Simulation summary

Calculations on GeAs in R3m with HSE06 yield a calculated direct gap Eg^dir of 0.90 eV, a calculated band gap including spin-orbit coupling of 0.19 eV and a calculated direct gap Eg,dir with spin-orbit coupling included of 0.88 eV. Experimentally, GeAs (monoclinic layered, C2/m) has a band gap of 0.8 eV (single crystal, 77 K, scanning tunnelling spectroscopy). With HSE06, we obtain for Sr7Zr(BO3)6 in R-3 a calculated direct gap Eg^dir of 5.89 eV and a calculated band gap including spin-orbit coupling of 5.86 eV. Calculations on SrCuP in P6_3/mmc with HSE06 yield a calculated direct gap Eg^dir of 1.05 eV, a calculated band gap including spin-orbit coupling of 0.34 eV and a calculated direct gap Eg,dir with spin-orbit coupling included of 1.04 eV. Calculations on LaCuZnFeO6 in Pc with r2SCAN+U yield a calculated direct gap Eg^dir of 0.37 eV. With HSE06, we obtain for UO2Cl2 in Pnma a calculated direct gap Eg^dir of 3.43 eV, a calculated band gap including spin-orbit coupling of 3.10 eV and a calculated direct gap Eg,dir with spin-orbit coupling included of 3.10 eV. Calculations on B5H11 in P2_1/c with HSE06 yield a calculated direct gap Eg^dir of 5.89 eV and a calculated band gap including spin-orbit coupling of 5.78 eV. Calculations on Tl2Ba(SeO3)2 in R-3m with HSE06 yield a calculated direct gap Eg^dir of 4.83 eV, a calculated band gap including spin-orbit coupling of 4.47 eV and a calculated direct gap Eg,dir with spin-orbit coupling included of 4.59 eV. With HSE06, we obtain for CsEr2Ag3Te5 in Cmcm (remark: 4f levels left out) a calculated direct gap Eg^dir of 1.78 eV, a calculated band gap including spin-orbit coupling of 1.48 eV and a calculated direct gap Eg,dir with spin-orbit coupling included of 1.59 eV. With HSE06, we obtain for K3FeF6 in Fm-3m a calculated direct gap Eg^dir of 5.42 eV. Calculations on Pb4LuSb3O13 in R3m with HSE06 yield a calculated direct gap Eg^dir of 3.06 eV, a calculated band gap including spin-orbit coupling of 2.34 eV and a calculated direct gap Eg,dir with spin-orbit coupling included of 2.93 eV. With r²SCAN, we obtain for Ga3PSe3 in Pmn21 a calculated direct gap Eg^dir of 1.16 eV. Calculations on NaMg3Si4O11F in C2 with r²SCAN yield a calculated direct gap Eg^dir of 5.34 eV. Calculations on ZrS4Cl6 in P-1 with HSE06 yield a calculated direct gap Eg^dir of 2.21 eV and a calculated band gap including spin-orbit coupling of 2.20 eV. With HSE06, we obtain for BaCr4S7 in P2_1/c a calculated direct gap Eg^dir of 1.56 eV. With HSE06, we obtain for VO2F in Cc a calculated direct gap Eg^dir of 2.95 eV and a calculated band gap including spin-orbit coupling of 2.92 eV. Calculations on RbHgF5 in C2/m with HSE06 yield a calculated direct gap Eg^dir of 1.35 eV, a calculated band gap including spin-orbit coupling of 1.36 eV and a calculated direct gap Eg,dir with spin-orbit coupling included of 1.42 eV.